As measured, WP (Pnma) has a Debye temperature of 472 K (single crystal, calorimetric, low-temperature specific heat). Calculations on orthorhombic tungsten phosphide with HSE06 yield a Debye temperature from elastic constants of 458.5 K.
Calculations on Mo5Ni (Cmmm, orthorhombic) with r²SCAN yield a Debye temperature from elastic constants of 355.8 K.
Calculations on IrMoNi (P21/m, monoclinic) with r²SCAN yield a Debye temperature from elastic constants of 407.9 K.
Calculations on Ga2In3PSb4 (Imm2, orthorhombic) with PET-MAD-S 1.6 (machine-learned potential) yield a Debye temperature from elastic constants of 227.9 K.